{"compound": "intermetallic RhPt3", "space_group": "Pm-3m, cubic", "system": "-1.2% (001) biaxial strain", "method": "HISS", "volume [Å³ per atom]": 14.5}
{"compound": "CuTi2Te4", "space_group": "C2/m", "method": "HSE06", "density of states within about 0.2 eV of the Fermi level [states/eV per atom]": 0.506, "shear modulus (Hill average) [GPa]": 27.28, "Young's modulus (Hill average) [GPa]": 69.52, "Poisson's ratio (Hill average)": 0.274, "longitudinal speed of sound in a polycrystal [km/s]": 3.644, "transverse speed of sound in a polycrystal [km/s]": 2.033}
{"compound": "Ni3In", "space_group": "P63/mmc", "system": "+3% biaxial strain in the (0001) plane", "method": "CHGNet 0.3.0 (machine-learned potential)", "energy relative to the unstrained cell [meV/atom]": 11.52, "mean in-plane stress, positive in tension [GPa]": 3.883}
{"compound": "Ag3Au3O4 (silver gold oxide)", "space_group": "R-3m, rhombohedral", "system": "uniaxially strained by +3.6% along [0001]", "method": "TASK", "density of states within about 0.2 eV of the Fermi level [states/eV per atom]": 0.712}
{"compound": "Ag3VS3Te", "space_group": "R3m, rhombohedral", "method": "r²SCAN", "formation energy [eV per atom]": -0.43}
{"compound": "ZrNiAs (zirconium nickel arsenide)", "space_group": "Cmcm, orthorhombic", "method": "r²SCAN+D3(BJ)", "formation energy [eV per atom]": -0.59}
{"compound": "ordered Ba0.5Sr0.5HBr2", "space_group": "P1, triclinic", "system": "P1-ordered, unlike-pair fraction 50%", "method": "rMS-RPBEl", "remark": "doubtful: it includes the strain energy of another functional's geometry", "energy relative to the Pm order [meV/atom]": 3.520}
{"compound": "intermetallic HfAuNi4", "space_group": "F-43m, cubic", "method": "r²SCAN", "remark": "doubtful: it includes the strain energy of another functional's geometry", "formation energy [eV per atom]": -0.44}
{"compound": "Sc3GaAl3P7 (scandium gallium aluminum phosphide)", "space_group": "R3m, rhombohedral", "method": "PET-MAD-S 1.6 (machine-learned potential)", "lowest optical phonon at the zone centre (negative if imaginary) [cm⁻¹]": 11.58}
{"compound": "Ba2Fe3O5 (barium iron oxide)", "space_group": "Immm, orthorhombic", "method": "r²SCAN", "density of states within about 0.2 eV of the Fermi level [states/eV per atom]": 0.423, "spin polarisation near the Fermi level [%]": -99.73, "largest spin moment on one atom [μB]": 3.687}
{"compound": "CaTiN2O8", "space_group": "C2/m, monoclinic", "method": "sX-LDA", "computed smallest direct gap [eV]": 3.348}
{"compound": "Sr2Ta2O7 (strontium pyrotantalate)", "space_group": "Cmc21, orthorhombic", "system": "uniaxially strained by +0.75% along [010]", "method": "r²SCAN", "lattice constant a [Å]": 3.960, "lattice constant b [Å]": 27.56, "lattice constant c [Å]": 5.704, "density [g/cm³]": 6.925, "mean distance to the nearest neighbour [Å]": 2.047, "shortest distance from O to its first shell of neighbours [Å]": 1.868, "experiment": "Sr2Ta2O7 (Cmc21): a = 3.94, b = 27.15, c = 5.692 Å (diffraction, on the paper's own axes)"}